Relaxed structures from a DFT study of Si on O's site in Sc2O3 (Ia-3)

They can include metastable forms and reference structures, such as a clean host or a free molecule. Learned potentials proposed many of the starting structures, and made any amorphous part.

A periodic cell (O95Sc64Si, charge +4), relaxed in r2SCAN:
160
Lattice="-9.8336 -9.8336 0 -9.8336 0 -9.8336 0 -9.8336 -9.8336" pbc="T T T"
O -11.248 -11.129 -18.733
O -13.838 -13.359 -18.41
O -16.065 -15.702 -18.322
Sc -12.663 -14.758 -17.254
Sc -11.973 -9.859 -17.256
Sc -14.778 -12.298 -16.889
O -16.062 -13.853 -16.165
O -13.471 -10.799 -16.174
O -15.737 -18.298 -16.112
O -13.846 -16.164 -16.062
O -10.787 -11.191 -16.009
O -18.34 -16.153 -15.782
O -8.315 -9.381 -15.799
O -13.383 -13.488 -15.714
O -11.195 -8.503 -15.748
Sc -12.295 -16.854 -14.801
Sc -14.759 -14.742 -14.795
Sc -17.232 -12.668 -14.77
Sc -12.338 -11.99 -14.774
Si -7.394 -10.251 -14.769
Sc -7.394 -7.574 -14.771
Sc -10.121 -9.759 -14.654
O -8.371 -11.187 -13.893
O -13.43 -18.334 -13.804
O -16.119 -16.146 -13.766
O -11.245 -13.486 -13.825
O -13.336 -8.583 -13.849
O -6.47 -9.379 -13.744
O -10.811 -16.173 -13.488
O -15.717 -13.411 -13.481
O -13.821 -11.26 -13.486
O -10.78 -6.337 -13.488
O -13.465 -15.664 -13.371
O -18.396 -13.855 -13.381
O -8.578 -13.869 -13.368
O -8.879 -8.467 -13.429
O -11.13 -10.834 -13.312
Sc -14.634 -17.076 -12.572
Sc -9.878 -12.382 -12.631
Sc -16.89 -14.753 -12.272
Sc -11.95 -14.765 -12.297
Sc -12.675 -9.858 -12.291
Sc -2.82 -9.861 -12.301
Sc -11.961 -4.929 -12.295
Sc -9.85 -17.235 -11.975
Sc -14.769 -12.326 -11.975
Sc -4.929 -12.296 -11.992
Sc -7.792 -9.798 -12.047
Sc -9.875 -7.357 -11.935
O -11.149 -18.739 -11.259
O -8.563 -15.702 -11.263
O -6.218 -10.752 -11.252
O -11.142 -8.91 -11.25
O -13.483 -13.848 -11.231
O -8.911 -11.229 -11.163
O -16.048 -10.806 -11.249
O -13.825 -8.467 -11.154
O -8.566 -5.866 -11.232
O -10.783 -13.365 -11.144
O -18.749 -11.249 -11.146
O -3.992 -8.447 -11.149
O -5.876 -6.314 -11.121
O -10.795 -3.534 -11.142
O -11.244 -16.05 -10.797
O -16.169 -13.484 -10.779
O -6.321 -13.452 -10.808
O -13.37 -11.157 -10.798
O -3.53 -11.137 -10.826
O -11.25 -6.21 -10.784
O -8.497 -8.525 -10.693
Sc -7.396 -16.854 -9.906
Sc -9.849 -14.768 -9.869
Sc -12.314 -12.671 -9.856
Sc -17.246 -11.968 -9.887
Sc -14.723 -9.86 -9.902
Sc -12.315 -7.733 -9.859
Sc -2.481 -7.729 -9.863
Sc -12.309 -2.818 -9.858
Sc -7.38 -11.965 -9.822
Sc -9.903 -9.859 -9.807
Sc -4.907 -9.867 -9.85
Sc -7.402 -7.024 -9.81
Sc -9.863 -4.91 -9.848
Sc -4.943 -4.945 -9.84
O -16.134 -8.539 -9.011
O -8.452 -13.485 -8.925
O -11.258 -11.156 -8.916
O -13.376 -6.207 -8.929
O -3.536 -6.216 -8.913
O -8.469 -3.619 -8.903
O -8.921 -16.156 -8.595
O -13.846 -13.373 -8.567
O -5.885 -11.197 -8.566
O -10.807 -8.464 -8.562
O -0.969 -8.445 -8.574
O -8.939 -6.316 -8.56
O -11.146 -13.842 -8.477
O -15.706 -11.234 -8.546
O -8.588 -10.816 -8.462
O -13.487 -8.91 -8.462
O -3.67 -8.912 -8.469
O -8.566 -0.893 -8.473
O -6.229 -5.93 -8.443
O -11.141 -3.967 -8.446
Sc -14.754 -7.356 -7.783
Sc -9.86 -12.328 -7.734
Sc -16.815 -9.809 -7.651
Sc -4.916 -7.398 -7.717
Sc -9.859 -2.457 -7.728
Sc -7.734 -14.754 -7.437
Sc -11.95 -9.857 -7.424
Sc -7.09 -9.881 -7.355
Sc -7.776 -4.971 -7.431
Sc -2.836 -4.931 -7.415
Sc -0.164 -7.238 -7.139
Sc -4.91 -2.551 -7.081
Sc -9.859 -7.408 -7.046
O -13.493 -10.836 -6.405
O -6.212 -4.042 -6.354
O -8.595 -8.915 -6.326
O -5.892 -8.48 -6.254
O -11.157 -5.883 -6.343
O -1.324 -5.828 -6.34
O -8.911 -13.415 -6.229
O -10.803 -11.258 -6.224
O -3.975 -6.338 -6.213
O -8.939 -3.579 -6.23
O -6.318 -11.162 -5.865
O -11.298 -8.581 -5.867
O -8.47 -6.223 -5.872
O -3.55 -3.657 -5.89
O -6.418 -1.352 -5.817
Sc -14.499 -9.76 -5.061
Sc -9.9 -4.978 -4.952
Sc -12.287 -11.994 -4.944
Sc -9.859 -9.858 -4.929
Sc -4.94 -9.864 -4.948
Sc -7.4 -7.75 -4.941
Sc -2.496 -7.023 -4.908
Sc -4.891 -4.98 -4.924
Sc -0.029 -4.912 -4.914
Sc -7.397 -3.156 -4.944
O -8.466 -11.151 -4
O -6.326 -6.226 -4.011
O -1.413 -3.662 -4.006
O -8.913 -8.466 -3.651
O -5.853 -3.578 -3.656
O -4.004 -1.364 -3.713
O -6.211 -8.918 -3.552
O -11.153 -10.805 -3.543
O -3.637 -5.89 -3.533
Sc -9.85 -12.309 -2.829
Sc -4.938 -7.409 -2.836
Sc -7.735 -9.854 -2.49
Sc -7.016 -4.961 -2.451
O -3.649 -3.976 -1.434
O -5.86 -6.321 -1.325
O -8.465 -8.562 -0.965
Sc -9.869 -9.845 -0.059
Sc -4.93 -4.91 -0.035

A periodic cell (O47Sc32Si, charge +5, atomic moments summing to 0.5 μB), relaxed in r2SCAN with forces of up to 0.26 eV/Å left:
80
Lattice="0 0 -9.8336 0 9.8336 0 9.8336 0 0" pbc="T T T"
Sc 9.77 0.006 -9.75
Sc 7.379 2.156 -9.77
Sc 2.426 2.899 -9.784
Sc 4.947 4.944 -9.762
Sc 9.827 4.967 -9.76
Sc 7.4 7.034 -9.761
Sc 2.47 7.716 -9.766
Sc 5.058 9.777 -9.805
O 6.342 3.676 -8.815
O 1.413 6.24 -8.812
O 8.438 8.56 -8.804
O 8.867 1.408 -8.476
O 0.917 3.563 -8.495
O 5.85 6.349 -8.479
O 3.985 8.524 -8.456
O 6.154 0.972 -8.366
O 3.628 3.894 -8.377
O 8.561 5.899 -8.361
O 1.29 8.96 -8.375
Sc 5.005 2.549 -7.605
Sc 0.012 7.402 -7.617
Sc 2.847 0.047 -7.528
Sc 2.107 4.911 -7.363
Sc 7.729 0.001 -7.344
Sc 7.046 4.967 -7.33
Sc 9.696 2.604 -7.041
Sc 4.949 7.327 -6.99
O 3.652 5.804 -6.255
O 6.212 8.857 -6.312
O 3.929 1.395 -6.249
O 8.531 4.024 -6.246
O 5.89 3.534 -6.108
O 0.941 6.248 -6.139
O 8.898 8.498 -6.086
O 1.536 0.479 -5.864
O 1.337 3.549 -5.856
O 8.457 1.348 -5.805
O 6.309 6.21 -5.793
O 3.438 8.525 -5.736
Sc 5.196 0.09 -4.971
Sc 2.46 2.302 -4.851
Sc 2.466 6.727 -4.854
Sc 7.401 2.868 -4.826
Sc 4.986 4.926 -4.845
Sc 9.797 4.917 -4.83
Sc 7.394 7.675 -4.847
Si 2.468 9.454 -4.828
Sc 9.575 0.096 -4.728
O 1.506 8.507 -3.951
O 6.313 1.343 -3.893
O 3.594 3.556 -3.855
O 8.461 6.199 -3.896
O 3.414 0.502 -3.828
O 8.912 3.518 -3.553
O 4.005 6.256 -3.559
O 5.875 8.494 -3.619
O 0.994 1.389 -3.499
O 6.241 4.012 -3.423
O 1.299 5.808 -3.447
O 8.562 8.855 -3.388
Sc 5.048 2.587 -2.667
Sc 9.831 7.326 -2.698
Sc 7.046 0.006 -2.368
Sc 2.84 4.926 -2.335
Sc 7.748 4.943 -2.348
Sc 2.084 0.063 -2.135
Sc 4.938 7.382 -2.082
Sc 9.832 2.5 -2.018
O 8.559 0.972 -1.336
O 1.317 4 -1.297
O 6.213 5.88 -1.32
O 3.665 8.956 -1.305
O 5.86 1.392 -1.219
O 4 3.54 -1.198
O 8.914 6.343 -1.214
O 0.961 8.472 -1.233
O 8.454 3.658 -0.858
O 3.547 6.237 -0.872
O 6.345 8.548 -0.896
O 1.425 1.316 -0.722

A periodic cell (O95Sc64Si, charge +5, atomic moments summing to 0.4 μB), relaxed in r2SCAN:
160
Lattice="-9.8336 -9.8336 0 -9.8336 0 -9.8336 0 -9.8336 -9.8336" pbc="T T T"
O -11.258 -11.125 -18.734
O -13.847 -13.351 -18.414
O -16.065 -15.699 -18.325
Sc -12.667 -14.759 -17.252
Sc -11.976 -9.858 -17.251
Sc -14.771 -12.307 -16.888
O -16.062 -13.848 -16.165
O -13.478 -10.798 -16.176
O -15.738 -18.298 -16.112
O -13.848 -16.162 -16.063
O -10.791 -11.189 -16.012
O -18.341 -16.153 -15.782
O -8.315 -9.379 -15.797
O -13.386 -13.484 -15.717
O -11.197 -8.502 -15.747
Sc -12.297 -16.852 -14.803
Sc -14.758 -14.743 -14.799
Sc -17.239 -12.68 -14.76
Sc -12.337 -11.989 -14.773
Si -7.391 -10.252 -14.772
Sc -7.394 -7.575 -14.774
Sc -10.121 -9.76 -14.656
O -8.369 -11.188 -13.895
O -13.335 -8.582 -13.856
O -13.429 -18.335 -13.802
O -16.118 -16.145 -13.767
O -11.247 -13.487 -13.828
O -6.468 -9.381 -13.743
O -10.813 -16.172 -13.491
O -15.715 -13.412 -13.479
O -13.825 -11.254 -13.49
O -10.774 -6.34 -13.479
O -13.467 -15.663 -13.372
O -18.396 -13.86 -13.374
O -8.579 -13.869 -13.373
O -8.877 -8.47 -13.416
O -11.129 -10.835 -13.314
Sc -14.633 -17.076 -12.583
Sc -9.88 -12.385 -12.633
Sc -11.95 -14.764 -12.3
Sc -16.879 -14.743 -12.285
Sc -12.67 -9.856 -12.291
Sc -2.814 -9.853 -12.32
Sc -11.963 -4.926 -12.294
Sc -7.797 -9.811 -12.059
Sc -9.849 -17.231 -11.978
Sc -14.767 -12.323 -11.973
Sc -4.934 -12.304 -12.003
Sc -9.879 -7.361 -11.936
O -11.158 -18.733 -11.262
O -8.564 -15.699 -11.265
O -16.047 -10.805 -11.254
O -11.122 -8.909 -11.251
O -13.485 -13.852 -11.229
O -8.907 -11.234 -11.161
O -6.211 -10.729 -11.236
O -13.817 -8.466 -11.158
O -8.562 -5.864 -11.227
O -10.786 -13.365 -11.145
O -18.75 -11.245 -11.148
O -4.009 -8.455 -11.142
O -5.877 -6.321 -11.121
O -10.797 -3.531 -11.139
O -11.247 -16.048 -10.797
O -16.167 -13.49 -10.776
O -6.322 -13.443 -10.813
O -13.366 -11.156 -10.802
O -3.526 -11.137 -10.825
O -11.247 -6.207 -10.786
O -8.436 -8.545 -10.655
Sc -7.398 -16.855 -9.908
Sc -9.847 -14.766 -9.872
Sc -12.313 -12.668 -9.859
Sc -17.246 -11.967 -9.889
Sc -14.722 -9.857 -9.904
Sc -4.838 -9.919 -9.872
Sc -12.315 -7.729 -9.859
Sc -2.478 -7.721 -9.866
Sc -7.446 -6.955 -9.859
Sc -12.305 -2.824 -9.853
Sc -7.382 -11.964 -9.822
Sc -9.904 -9.864 -9.803
Sc -9.879 -4.897 -9.841
Sc -4.934 -4.94 -9.842
O -16.132 -8.538 -9.013
O -8.449 -13.481 -8.923
O -11.253 -11.156 -8.916
O -13.375 -6.202 -8.932
O -3.532 -6.209 -8.902
O -8.469 -3.621 -8.903
O -8.923 -16.155 -8.597
O -13.846 -13.373 -8.568
O -5.886 -11.154 -8.558
O -10.803 -8.465 -8.564
O -0.985 -8.443 -8.575
O -8.946 -6.313 -8.565
O -11.144 -13.838 -8.477
O -15.707 -11.233 -8.549
O -8.582 -10.814 -8.455
O -13.485 -8.907 -8.465
O -3.697 -8.901 -8.465
O -8.571 -0.892 -8.476
O -6.235 -5.982 -8.444
O -11.146 -3.964 -8.446
Sc -14.756 -7.356 -7.785
Sc -9.863 -12.332 -7.731
Sc -16.818 -9.807 -7.654
Sc -4.874 -7.36 -7.68
Sc -9.858 -2.45 -7.728
Sc -7.733 -14.756 -7.438
Sc -11.952 -9.857 -7.424
Sc -7.779 -4.971 -7.426
Sc -2.822 -4.914 -7.412
Sc -7.106 -9.94 -7.288
Sc -0.166 -7.236 -7.141
Sc -4.913 -2.548 -7.083
Sc -9.872 -7.407 -7.045
O -13.493 -10.838 -6.406
O -6.212 -4.05 -6.36
O -8.601 -8.92 -6.326
O -5.912 -8.493 -6.306
O -11.161 -5.881 -6.346
O -1.325 -5.828 -6.333
O -8.911 -13.415 -6.225
O -10.803 -11.257 -6.223
O -3.97 -6.338 -6.208
O -8.94 -3.581 -6.236
O -6.33 -11.166 -5.854
O -11.3 -8.579 -5.868
O -8.475 -6.227 -5.88
O -3.549 -3.657 -5.89
O -6.417 -1.354 -5.819
Sc -14.499 -9.761 -5.067
Sc -9.903 -4.977 -4.953
Sc -7.401 -3.158 -4.951
Sc -12.286 -11.997 -4.945
Sc -9.867 -9.857 -4.924
Sc -4.926 -9.858 -4.942
Sc -7.407 -7.744 -4.943
Sc -2.483 -7.022 -4.897
Sc -4.891 -4.969 -4.915
Sc -0.028 -4.914 -4.915
O -8.468 -11.153 -4.003
O -6.324 -6.224 -4.019
O -1.41 -3.663 -4.003
O -8.911 -8.462 -3.655
O -5.855 -3.575 -3.66
O -4.002 -1.362 -3.712
O -6.21 -8.914 -3.571
O -11.154 -10.805 -3.541
O -3.634 -5.887 -3.534
Sc -9.85 -12.307 -2.827
Sc -4.938 -7.406 -2.838
Sc -7.733 -9.853 -2.493
Sc -7.02 -4.963 -2.456
O -3.652 -3.967 -1.439
O -5.862 -6.319 -1.329
O -8.469 -8.562 -0.968
Sc -9.872 -9.843 -0.062
Sc -4.933 -4.912 -0.04

A periodic cell (O47Sc32Si, charge +5, atomic moments summing to 0.5 μB), relaxed in r2SCAN:
80
Lattice="0 0 -9.8336 0 9.8336 0 9.8336 0 0" pbc="T T T"
O 3.49 1.32 -9.111
O 6.297 3.664 -8.977
O 1.37 6.237 -8.961
O 8.398 8.544 -8.93
O 8.886 1.391 -8.613
O 0.917 3.541 -8.634
O 5.839 6.343 -8.621
O 3.96 8.467 -8.601
O 6.189 0.971 -8.499
O 3.61 4.01 -8.529
O 8.536 5.88 -8.512
O 1.249 8.954 -8.529
Sc 4.922 2.504 -7.817
Sc 9.811 7.379 -7.75
Sc 2.832 0.057 -7.705
Sc 7.703 0.008 -7.461
Sc 2.075 4.926 -7.498
Sc 7.004 4.946 -7.484
Sc 9.696 2.595 -7.171
Sc 4.923 7.32 -7.136
O 8.508 4.015 -6.41
O 3.621 5.807 -6.388
O 6.184 8.854 -6.446
O 3.924 1.39 -6.346
O 5.84 3.523 -6.283
O 0.912 6.255 -6.273
O 8.876 8.494 -6.215
O 1.507 0.499 -6.007
O 1.324 3.55 -5.979
O 8.442 1.347 -5.94
O 6.291 6.199 -5.935
O 3.412 8.507 -5.882
Sc 5.173 0.101 -5.106
Sc 2.458 2.292 -4.981
Sc 7.348 2.871 -5.009
Sc 4.956 4.915 -5.002
Sc 9.763 4.924 -4.991
Sc 2.451 6.718 -4.98
Sc 7.357 7.678 -4.987
Si 2.449 9.451 -5.001
Sc 9.555 0.089 -4.862
O 1.478 8.52 -4.1
O 3.38 0.48 -3.968
O 6.293 1.351 -4.027
O 3.58 3.545 -3.98
O 8.441 6.21 -4.043
O 8.859 3.535 -3.727
O 3.977 6.246 -3.697
O 5.852 8.499 -3.749
O 0.987 1.392 -3.576
O 6.223 4.027 -3.589
O 1.264 5.802 -3.577
O 8.54 8.856 -3.52
Sc 5.06 2.611 -2.793
Sc 9.798 7.323 -2.84
Sc 7.021 0.003 -2.489
Sc 2.81 4.907 -2.472
Sc 7.705 4.969 -2.506
Sc 2.074 0.037 -2.308
Sc 9.741 2.553 -2.227
Sc 4.906 7.4 -2.22
O 8.597 0.973 -1.466
O 1.288 3.895 -1.458
O 6.191 5.9 -1.475
O 3.628 8.957 -1.458
O 5.884 1.413 -1.358
O 8.9 6.345 -1.353
O 0.929 8.524 -1.375
O 4.003 3.564 -1.339
O 8.406 3.679 -1.018
O 3.504 6.241 -1.025
O 6.311 8.559 -1.03
Sc 4.978 0.008 -0.088
Sc 7.37 2.159 -0.062
Sc 9.805 4.944 -0.069
Sc 4.925 4.971 -0.077
Sc 7.352 7.032 -0.075
Sc 2.447 7.713 -0.068
Sc 2.495 2.917 -0.042
Sc 9.679 9.769 -0.021

A periodic cell (O47Sc32Si, charge +6), relaxed in HSE06 with forces of up to 0.18 eV/Å left:
80
Lattice="0 0 -9.8336 0 9.8336 0 9.8336 0 0" pbc="T T T"
O 2.458 0.99 -9.773
Sc 7.372 2.161 -9.773
Sc 2.46 2.982 -9.769
Sc 4.946 4.954 -9.778
Sc 9.803 4.955 -9.769
Sc 7.373 7.031 -9.773
Sc 2.457 7.68 -9.774
Sc 9.706 9.749 -9.657
O 6.346 3.689 -8.81
O 1.397 6.204 -8.83
O 8.391 8.556 -8.79
O 8.86 1.392 -8.465
O 0.901 3.559 -8.497
O 5.821 6.366 -8.491
O 3.923 8.586 -8.489
O 6.098 0.983 -8.416
O 3.634 3.854 -8.371
O 8.534 5.885 -8.396
O 1.198 8.839 -8.312
Sc 2.701 0.11 -7.692
Sc 5.054 2.579 -7.575
Sc 9.804 7.351 -7.588
Sc 2.091 4.902 -7.356
Sc 7.691 0.013 -7.327
Sc 7.027 4.999 -7.336
Sc 9.663 2.633 -7.035
Sc 4.915 7.36 -7.012
O 3.861 1.391 -6.387
O 8.505 4.047 -6.254
O 3.631 5.815 -6.271
O 6.184 8.876 -6.318
O 5.886 3.56 -6.109
O 0.933 6.229 -6.144
O 8.861 8.513 -6.085
O 1.516 0.503 -5.85
O 8.462 1.357 -5.798
O 1.311 3.533 -5.844
O 6.279 6.24 -5.812
O 3.425 8.511 -5.737
Sc 5.169 0.083 -4.975
Sc 2.456 2.291 -4.855
Sc 7.375 2.877 -4.855
Sc 4.967 4.945 -4.861
Sc 2.457 6.728 -4.855
Sc 7.374 7.69 -4.855
Si 2.458 9.445 -4.856
Sc 9.782 4.946 -4.85
Sc 9.581 0.084 -4.736
O 1.49 8.511 -3.975
O 3.4 0.503 -3.861
O 6.287 1.357 -3.914
O 3.605 3.531 -3.866
O 8.469 6.24 -3.898
O 8.863 3.561 -3.604
O 3.982 6.227 -3.568
O 5.887 8.513 -3.624
O 6.245 4.047 -3.458
O 1.285 5.815 -3.44
O 8.566 8.876 -3.393
O 1.056 1.392 -3.32
Sc 5.088 2.635 -2.674
Sc 0.001 7.359 -2.698
Sc 7.06 0.014 -2.385
Sc 2.825 4.902 -2.355
Sc 7.722 4.997 -2.374
Sc 9.692 2.582 -2.138
Sc 4.945 7.348 -2.124
Sc 2.218 0.106 -2.02
O 3.72 8.837 -1.4
O 8.654 0.984 -1.294
O 1.283 3.85 -1.338
O 6.216 5.885 -1.316
O 5.888 1.389 -1.248
O 4.013 3.558 -1.214
O 8.927 6.367 -1.219
O 0.991 8.588 -1.221
O 8.403 3.689 -0.898
O 3.518 6.203 -0.88
O 6.354 8.558 -0.922
Sc 5.039 9.752 -0.051

A periodic cell (O47Sc32Si, charge +5, net moment 1 μB), relaxed in HSE06 with forces of up to 0.11 eV/Å left:
80
Lattice="0 0 -9.8336 0 9.8336 0 9.8336 0 0" pbc="T T T"
Sc 7.379 2.158 -9.769
Sc 2.414 2.922 -9.795
Sc 4.945 4.946 -9.761
Sc 9.821 4.974 -9.761
Sc 7.398 7.035 -9.761
Sc 2.469 7.711 -9.767
Sc 5.07 9.768 -9.818
Sc 9.78 0.017 -9.737
O 6.336 3.676 -8.808
O 1.409 6.242 -8.808
O 8.446 8.563 -8.803
O 8.862 1.414 -8.47
O 0.913 3.579 -8.495
O 5.853 6.343 -8.477
O 3.99 8.526 -8.454
O 6.152 0.973 -8.378
O 3.623 3.888 -8.382
O 8.554 5.903 -8.367
O 1.298 8.953 -8.381
Sc 5.007 2.551 -7.609
Sc 0.01 7.398 -7.618
Sc 2.847 0.015 -7.514
Sc 2.105 4.907 -7.361
Sc 7.73 0.004 -7.345
Sc 7.044 4.972 -7.329
Sc 9.678 2.631 -7.051
Sc 4.963 7.322 -6.992
O 3.933 1.377 -6.261
O 3.651 5.808 -6.251
O 6.209 8.865 -6.301
O 8.521 4.031 -6.238
O 5.89 3.537 -6.113
O 0.943 6.236 -6.138
O 8.891 8.502 -6.092
O 1.546 0.473 -5.86
O 1.332 3.532 -5.853
O 8.471 1.356 -5.808
O 6.308 6.215 -5.794
O 3.438 8.516 -5.721
Sc 5.198 0.084 -4.956
Sc 2.457 2.286 -4.851
Sc 2.466 6.71 -4.852
Sc 7.401 2.871 -4.829
Sc 4.989 4.922 -4.848
Sc 9.792 4.916 -4.829
Sc 7.396 7.681 -4.846
Si 2.471 9.45 -4.825
Sc 9.582 0.097 -4.741
O 1.511 8.504 -3.952
O 6.301 1.352 -3.89
O 3.599 3.534 -3.853
O 8.465 6.205 -3.895
O 3.406 0.497 -3.824
O 8.905 3.527 -3.552
O 4.002 6.24 -3.56
O 5.886 8.497 -3.611
O 0.991 1.38 -3.486
O 1.298 5.812 -3.452
O 6.249 4.017 -3.434
O 8.571 8.864 -3.402
Sc 5.07 2.614 -2.652
Sc 9.818 7.323 -2.695
Sc 7.052 0.009 -2.37
Sc 7.745 4.948 -2.351
Sc 2.84 4.924 -2.336
Sc 2.083 0.057 -2.121
Sc 4.937 7.374 -2.083
Sc 9.822 2.504 -2.022
O 8.561 0.972 -1.323
O 1.307 4.007 -1.302
O 6.215 5.88 -1.313
O 3.663 8.95 -1.296
O 5.868 1.389 -1.225
O 3.997 3.551 -1.201
O 8.907 6.34 -1.217
O 0.959 8.476 -1.235
O 8.455 3.661 -0.863
O 3.549 6.237 -0.876
O 6.345 8.544 -0.909
O 1.426 1.325 -0.733

A periodic cell (O47Sc32Si, charge +4), relaxed in HSE06 with forces of up to 0.15 eV/Å left:
80
Lattice="0 0 -9.8336 0 9.8336 0 9.8336 0 0" pbc="T T T"
Sc 4.917 0.023 -9.798
Sc 7.332 2.146 -9.82
Sc 0.023 4.941 -9.791
Sc 2.613 7.659 -9.708
Sc 0.063 0.092 -9.618
O 3.522 1.294 -8.91
O 6.345 3.634 -8.916
O 1.411 6.23 -8.902
O 8.486 8.597 -8.884
O 8.876 1.449 -8.562
O 0.972 3.533 -8.554
O 5.893 6.317 -8.558
O 6.21 0.956 -8.47
O 3.662 3.99 -8.463
O 8.562 5.884 -8.456
O 4.015 8.443 -8.527
O 1.342 8.897 -8.478
Sc 4.958 2.505 -7.761
Sc 0.004 7.343 -7.742
Sc 2.862 0.009 -7.388
Sc 7.683 0.011 -7.385
Sc 2.152 4.936 -7.395
Sc 7.053 4.926 -7.388
Sc 0.013 2.512 -7.029
Sc 4.95 7.353 -7.032
O 4.049 1.402 -6.272
O 8.565 3.967 -6.316
O 3.664 5.867 -6.316
O 6.21 8.897 -6.308
O 1.362 0.983 -6.246
O 5.89 3.538 -6.223
O 0.97 6.324 -6.228
O 8.873 8.404 -6.207
O 8.498 1.253 -5.874
O 1.424 3.646 -5.888
O 6.344 6.222 -5.87
O 3.532 8.559 -5.879
Sc 0.078 9.735 -5.164
Sc 2.675 2.24 -5.117
Sc 0.029 4.915 -4.983
Sc 7.329 7.699 -4.952
Sc 4.918 9.823 -4.979
Sc 7.399 2.784 -4.934
Sc 4.972 4.944 -4.935
Sc 2.504 7.02 -4.946
O 6.235 1.296 -3.996
O 3.585 3.67 -4.013
O 8.464 6.223 -3.991
O 1.384 8.557 -3.977
O 8.991 3.509 -3.652
O 3.496 1.036 -3.614
O 1.332 5.819 -3.569
O 4.002 6.314 -3.631
O 5.822 8.452 -3.645
O 6.263 3.971 -3.546
O 8.517 8.949 -3.433
Sc 0.032 7.16 -2.866
Sc 4.924 2.532 -2.836
Sc 2.279 -0.001 -2.469
Sc 6.754 0.002 -2.464
Si 9.531 0.08 -2.546
Sc 2.867 4.936 -2.473
Sc 7.721 4.922 -2.469
Sc 0.046 2.695 -2.056
Sc 4.927 7.324 -2.105
O 0.486 8.803 -1.551
O 8.524 0.863 -1.49
O 1.329 4.063 -1.376
O 6.251 5.871 -1.402
O 3.545 8.844 -1.352
O 5.823 1.401 -1.297
O 4.003 3.555 -1.316
O 8.95 6.29 -1.302
O 1.393 1.352 -1.046
O 8.475 3.605 -0.956
O 3.567 6.208 -0.93
O 6.245 8.549 -0.939
Sc 2.505 2.843 -0.01
Sc 4.961 4.925 -0.007
Sc 7.398 7.059 -0.011

A periodic cell (O47Sc32Si, charge +3, net moment 1 μB), relaxed in HSE06 with forces of up to 0.20 eV/Å left:
80
Lattice="0 0 -9.8336 0 9.8336 0 9.8336 0 0" pbc="T T T"
Sc 4.9 0.027 -9.804
Sc 7.344 2.147 -9.829
Sc 0.013 4.92 -9.806
Sc 2.585 7.684 -9.74
Sc 0.066 0.101 -9.599
O 3.519 1.302 -8.909
O 6.344 3.636 -8.923
O 1.399 6.234 -8.912
O 8.476 8.595 -8.87
O 0.973 3.536 -8.558
O 5.89 6.319 -8.562
O 6.207 0.955 -8.466
O 8.87 1.457 -8.549
O 3.662 3.996 -8.469
O 8.557 5.886 -8.461
O 4.004 8.441 -8.539
O 1.338 8.892 -8.471
Sc 4.944 2.497 -7.749
Sc 0.003 7.35 -7.733
Sc 2.864 0.022 -7.374
Sc 7.691 0.017 -7.373
Sc 2.152 4.944 -7.403
Sc 7.051 4.927 -7.396
Sc 0.022 2.516 -7.032
Sc 4.949 7.363 -7.037
O 1.349 0.983 -6.298
O 4.038 1.391 -6.262
O 8.568 3.978 -6.331
O 3.663 5.875 -6.322
O 6.224 8.889 -6.315
O 5.891 3.544 -6.232
O 0.971 6.329 -6.228
O 8.895 8.432 -6.182
O 8.499 1.274 -5.868
O 1.431 3.659 -5.91
O 6.348 6.224 -5.877
O 3.54 8.559 -5.878
Sc 0.091 9.799 -5.119
Sc 4.925 0.013 -4.982
Sc 2.604 2.241 -5.029
Sc 0.038 4.9 -4.984
Sc 7.403 2.799 -4.94
Sc 4.968 4.944 -4.94
Sc 2.502 7.031 -4.947
Sc 7.341 7.7 -4.947
O 6.292 1.298 -3.998
O 3.607 3.668 -4.014
O 8.474 6.214 -3.999
O 1.383 8.566 -3.973
O 8.946 3.525 -3.669
O 3.642 0.991 -3.594
O 6.257 3.982 -3.555
O 1.335 5.815 -3.575
O 3.996 6.314 -3.637
O 5.827 8.442 -3.649
O 8.497 8.895 -3.386
Sc 0.035 7.15 -2.864
Sc 4.943 2.522 -2.842
Si 9.507 0.028 -2.492
Sc 2.251 0.089 -2.518
Sc 2.864 4.909 -2.486
Sc 7.728 4.903 -2.47
Sc 6.745 9.827 -2.461
Sc 0.121 2.655 -2.152
Sc 4.905 7.335 -2.109
O 0.486 8.76 -1.505
O 8.5 0.813 -1.44
O 1.336 4.068 -1.368
O 6.243 5.873 -1.408
O 3.522 8.871 -1.37
O 5.828 1.403 -1.294
O 4.01 3.548 -1.317
O 8.941 6.277 -1.307
O 1.377 1.347 -1.005
O 8.496 3.58 -0.985
O 3.554 6.212 -0.938
O 6.226 8.544 -0.932
Sc 2.5 2.848 -0.013
Sc 4.956 4.928 -0.015
Sc 7.394 7.058 -0.015
